Calculations on Cr1 Rh1 Ti2 in P4/mmm with PET-OMat-S (machine-learned potential) yield a G<sub>VRH</sub> of 66.89 GPa, a modulus of elasticity (Hill average) of 176.8 GPa, a stiffness matrix element C11 of 254.2 GPa, a stiffness matrix element C12 of 127.7 GPa, a stiffness matrix element C13 of 110.5 GPa and a stiffness matrix element C33 of 281.3 GPa.
With DFT-PBEsol, we obtain for ordered CsMg<sub>0.5</sub>Cd<sub>0.5</sub>AgS<sub>2</sub> in C222 an absorption edge at α = 10 μm⁻¹ of 3.113 eV, a R(589 nm) of 19.53 %, a refractive index at 589 nm of 2.583, an optical constant k at λ = 589 nm of 0.001, a refractive index at 193 nm of 1.719 and an optical constant k at λ = 193 nm of 1.503.
With DFT-PBEsol, we obtain for SrRuO<sub>3</sub> (SRO) in Imma (ε<sub>biax</sub> = -1% in the (010) plane) a density of electronic states g(E) within roughly 0.2 eV on either side of the Fermi level of 0.519 states/eV per atom, a DOS spin polarization near E<sub>F</sub> of -17.40 %, a maximum local spin moment of 1.173 Bohr magnetons, an elastic strain energy of 3.124 meV/atom and a ⟨σ<sub>∥</sub>⟩ (tension positive) of -3.870 GPa. Experiment gives unstrained SrRuO3 (perovskite, Pnma) an ordered moment of 1.4 μB (for Ru, neutron diffraction).
Calculations on La<sub>2</sub>Si<sub>2</sub>O<sub>7</sub> (lanthanum disilicate) in C2/m with DD-PBE0 yield a calculated band-gap energy of 7.42 eV.
With PBEsol+D3(BJ), we obtain for Sb2 Se2 Te1 in R3m (under +3.6% shear between [11-20] and [0001]) an elastic strain energy of 5.456 meV/atom and a shear stress component of 1.742 GPa.
Calculations on As2 Nb1 Sb2 Zr3 in P-6m2 with DFT (r2SCAN) yield a calculated band-gap energy of 0.00 eV.
Calculations on C<sub>3</sub>H<sub>6</sub>N<sub>6</sub>O<sub>5</sub> in P2<sub>1</sub>/c (6 GPa) with DD-r2SCANH yield a calculated band-gap energy of 4.16 eV.
Calculations on Co1 Sc2 Sn1 in P4/mmm with DFT (r2SCAN) (remark: doubtful: it relaxed to a cell whose proportions differ from the given one's by over 8%) yield a volume per atom of 19.2 Å^3/atom.
With rMS-RPBEl, we obtain for SrCd3Ga2 in P6/mmm a volume per atom of 24.0 Å^3/atom.
With r2SCAN50, we obtain for Cd6 Se1 Te5 in P3m1 a calculated band-gap energy of 3.53 eV.
With WC, we obtain for L10 PtFe in P4/mmm (remark: not the ground state) a density of electronic states g(E) within roughly 0.4 eV on either side of the Fermi level of 1.174 states/eV per atom, a maximum local spin moment of 2.782 Bohr magnetons, a magnetocrystalline anisotropy energy (positive for an easy axis) of -1.479 meV/atom, a magnetocrystalline anisotropy energy density (positive for an easy axis) of -17.55 MJ/m³ and an orbital magnetic moment of the most magnetic element of 0.088 Bohr magnetons. When it is measured, the ordered moment is 2.8 μB (for Fe, by neutron diffraction, on a bulk sample). When PtFe (L1_0, P4/mmm) is measured, the magnetic anisotropy constant is 7 MJ/m³ (K1).
Calculations on C<sub>18</sub>H<sub>4</sub>Cl<sub>4</sub>As<sub>4</sub>S<sub>4</sub> in P-1 (+1.5% [001] uniaxial strain) with HSE06+D3(BJ) (remark: doubtful) yield a hole effective mass (harmonic mean over directions) of 2.325 mₑ.
Calculations on SiC2N4 in Pn-3m (+3.6% biaxial strain in the (111) plane, other dimensions held) with hybrid DFT (HSE06) yield a calculated band-gap energy of 5.49 eV.
Calculations on Al4 As5 In2 P1 in P3m1 with GFN1-xTB (tight binding) yield a volume per atom of 23.0 Å^3/atom.
Calculations on In5 Ir2 in C2/c with PET-OMat-S (machine-learned potential) (remark: without LO-TO splitting) yield a highest optical phonon frequency at Γ of 207 cm^-1.
Calculations on FePt4Zn in P4/mmm (-4.5% biaxial strain in the (001) plane) with hybrid DFT (HSE06) yield a calculated band-gap energy of 0.00 eV.
With SCAN+rVV10, we obtain for Ca1 Cs1 H4 Rb1 in Cmcm a ΔH<sub>f</sub> of -0.46 eV per atom.
Calculations on C<sub>12</sub>H<sub>12</sub>Cl<sub>4</sub>N<sub>2</sub>Pt in P-1 with r2SCAN+D3(BJ) yield a CBM effective mass of 0.93 mₑ.
With HSE06+BSE, we obtain for Cd1 K1 S4 Sn1 Tl1 in I222 an E<sub>b</sub> (lowest direct exciton) of 0.424 eV, a lowest dipole-allowed exciton energy of 3.079 eV and a real part of the complex refractive index at 589 nm with excitonic effects of 2.751.
With rev-vdW-DF2, we obtain for monoclinic arsenic(III) telluride (+1% [001] uniaxial strain) (remark: doubtful: the gap is so narrow that the bands may be inverted) a hole effective mass (harmonic mean over directions) of 0.136 mₑ. Experiment gives unstrained As2Te3 (C2/m) a hole mass of 0.5 m_e.
With optB88-vdW, we obtain for stannite-type Cu<sub>2</sub>ZnSiTe<sub>4</sub> (ε<sub>biax</sub> = +2.4% in the (001) plane) a volume per atom of 28.6 Å^3/atom.
Calculations on Mn3Sn in Pm-3n with hybrid DFT (HSE06) (remark: not the ground state) yield a bulk modulus B<sub>0</sub> of 61 GPa. Experimentally, Mn3Sn (hexagonal kagome, antiferromagnetic, P63/mmc) has a bulk modulus of 64.5 GPa (single crystal, 300 K, resonant ultrasound spectroscopy).
Calculations on Mo2RuCo3 in R-3m with DFT (r2SCAN) yield a volume per atom of 12.9 Å^3/atom.
With DFT (r2SCAN), we obtain for Co1 Pt1 Rh1 Ta1 in Pmmm (+1% [001] uniaxial strain) a volume per atom of 14.2 Å^3/atom.